Gd3Pd20As6 (Fm-3m) was studied in PBE+U, where its ΔHf equals -0.60 eV atom⁻¹.
Within DFT-r2SCAN, orthorhombic KCNS is found to have a ΔHf of -0.58 eV atom⁻¹. Experiment gives it a formation enthalpy of -203.4 kJ/mol (298 K).
orthorhombic SbNbCl8 (Cmmm) was studied in PET-MAD-S 1.6 (machine-learned potential) (remark: doubtful: it includes the strain energy of another functional's geometry), where its ΔHf equals -1.13 eV atom⁻¹.
Sr2AlTaO6 (P4/mmm) was studied in MACE-MPA-0 (machine-learned potential), where its ΔHf equals -3.17 eV atom⁻¹.
Within MACE-MPA-0 (machine-learned potential), trigonal Ge2SbGaTe5 (P3m1) (P3m1 order with 10% unlike pairs) (remark: doubtful: it includes the strain energy of another functional's geometry) is found to have a ΔHf of -0.14 eV atom⁻¹.
Within PET-OMAD-S (machine-learned potential), InCu2 (P-3m1) is found to have a ΔHf of 0.21 eV atom⁻¹. When InCu2 (η, P63/mmc) is measured, the formation enthalpy is -24 kJ/mol.
trigonal In2As4N3Sb3 (P3m1) was studied in rVV10, where its ΔHf equals 0.40 eV atom⁻¹.
SrPdCdGa2 (P4/nmm) was studied in DFT-PBEsol, where its ΔHf equals -0.56 eV atom⁻¹.
Within MACE-MPA-0+D3(BJ) (machine-learned potential), cubic Zr2PbBaO6 (Fm-3m) is found to have a ΔHf of -3.03 eV atom⁻¹.
Within DFT-PBE, trigonal lithium metagallate (P3m1) is found to have a ΔHf of -1.85 eV atom⁻¹.
orthorhombic Na2Te3 (Cmce) was studied in PBE+D3 (remark: doubtful: it relaxed to a cell whose proportions differ from the given one's by over 8%), where its ΔHf equals -0.58 eV atom⁻¹.
hexagonal AuScGe (P63mc) was studied in DFT-PBE, where its ΔHf equals -0.73 eV atom⁻¹.
tetragonal SnPbSSe (P4/mmm) was studied in DFT-PBEsol, where its ΔHf equals -0.48 eV atom⁻¹.
trigonal GeBi4Te7 (P-3m1) was studied in optB88-vdW (remark: doubtful: it includes the strain energy of another functional's geometry), where its ΔHf equals -0.22 eV atom⁻¹. As measured, it has a formation enthalpy of -191 kJ/mol, or -0.165 eV/atom (quantitative DTA).
Within MACE-MPA-0 (machine-learned potential), rhombohedral GeSe (R3m) (remark: doubtful: it includes the strain energy of another functional's geometry) is found to have a ΔHf of -0.22 eV atom⁻¹. Experiment gives GeSe (Pnma) a formation enthalpy of -50.3 kJ/mol (298.15 K).
Within DFT (LDA), monoclinic Ti2Ta4N3 (C2/m) (remark: doubtful: it includes the strain energy of another functional's geometry) is found to have a ΔHf of -1.38 eV atom⁻¹.